DFT results

| crystal | space group | case | experiment | method | remark | ε(0) |
|---|---|---|---|---|---|---|
| trigonal GaAlN2 | No. 156 | (0001) plane strained biaxially by +1.5% | - | PBEsol | - | 9.9 |
| monoclinic ScAlB2N4 | No. 6 | lattice parameters set to GaAlB2N4 values | - | PBE | - | 14.8 |
| cristobalite-type BAsO4 | I-4 | +2% biaxial strain in the (110) plane | - | PBEsol | - | 5.8 |
| hexagonal lanthana | No. 164 | (0001) plane strained biaxially by -3% | unstrained La2O3 (hexagonal, P-3m1): static permittivity 30 | PBEsol | - | 23.3 |
| monoclinic MgZnO2 | No. 8 | - | - | PBEsol | - | 7.6 |
| triclinic LiGaMo2O8 | No. 2 | (010) plane strained biaxially by -2.4% | - | PBEsol | - | 11.0 |
| orthorhombic zirconium germanate (ZrGeO4) | No. 65 | - | - | PBE | doubtful | 26.8 |
| tetragonal HfZrGe2O8 | No. 82 | - | - | PBE | - | 18.6 |
| hexagonal K5AgS3 | No. 189 | (0001) plane strained biaxially by +1.5% | - | PBEsol | doubtful | 11.9 |
| 2H-tungsten diselenide | - | +4.5% shear deformation between [1-100] and [0001] | unstrained WSe2 (P63/mmc): static permittivity 16 (in the basal plane) | PBE+D3(BJ) | - | 13.3 |
| trigonal CaCd2P2 | No. 164 | pressurized to 6 GPa | - | PBEsol | doubtful | 18.9 |
| cubic silver(I) tungstate (Ag2WO4) | No. 227 | - | - | PBEsol | - | 10.3 |
| orthorhombic Al4PAs3 | No. 38 | - | - | r2SCAN | - | 10.0 |
| o-hafnia | No. 29 | - | HfO2 (orthorhombic ferroelectric, Pca21): static permittivity 30 (approximate value, polycrystalline film) | PBEsol | - | 21.4 |
| trigonal InAl3N4 | No. 156 | pressurized to 6 GPa | - | PBEsol | - | 9.5 |
| tetragonal barium orthostannate (Ba2SnO4) | No. 139 | lattice parameters set to Ba2PbO4 values | - | PBEsol | - | 29.1 |
| orthorhombic Li2HOI | No. 62 | - | - | PBE | - | 5.0 |
| zinc-blende AlP | F-43m | +0.8% uniaxial strain along [110] | unstrained AlP (F-43m): static permittivity 9.8 (compilation) | r2SCAN | - | 9.5 |
| B1 aluminum nitride | - | - | AlN (wurtzite, P63mc): static permittivity 8.5 (approximate) | PBEsol | - | 18.1 |
| MgCdS2 | R-3m | - | - | PBEsol | - | 21.4 |
| ZrO2 | P42/nmc | - | static permittivity 26 (tetragonal, ceramic, 298 K, at 100 kHz) | PBE | doubtful | 92.2 |
| rock-salt CsCl | Fm-3m | at 6 GPa | CsCl (Pm-3m) at ambient pressure: static permittivity 7.2 (table mostly at 300 K) | PBEsol | - | 4.6 |
| α-quartz silica | No. 152 | (0001) plane strained biaxially by +1.2% | unstrained SiO2 (hexagonal, P3121): static permittivity 4.5 (at 1 MHz) | PBEsol | - | 4.6 |
| monoclinic ScYO3 | No. 8 | - | ScYO3 (amorphous): static permittivity 17 (film) | PBEsol | - | 36.2 |
| AlBN2 | P3m1 | at 4 GPa | - | PBEsol | - | 10.1 |
| rutile tin dioxide | - | (001) plane strained biaxially by -1% | unstrained SnO2 (cassiterite, P42/mnm): static permittivity 14 (natural mineral, dielectric-liquid separation method) | PBE | doubtful | 12.7 |
| rock-salt magnesium sulfide | - | -0.5% uniaxial strain parallel to [001] | unstrained MgS (rock salt, Fm-3m): static permittivity 11 | PBEsol | - | 14.5 |
| trigonal Hf4S7Se | No. 156 | (0001) plane strained biaxially by -0.75% | - | PBE+D3(BJ) | doubtful | 32.1 |
| alpha-Sr3P2O8 | R-3m | +1.6% biaxial strain in the (0001) plane | - | LDA | - | 22.5 |
| cubic Cs2YAgF6 | No. 225 | (110) plane strained biaxially by +1.5% | - | r2SCAN | - | 10.9 |
| Ti2N2O | Cmc21 | - | - | PBEsol | - | 11.7 |
| cristobalite-type BPO4 | I-4 | -2% biaxial strain in the (001) plane | - | PBE | - | 5.0 |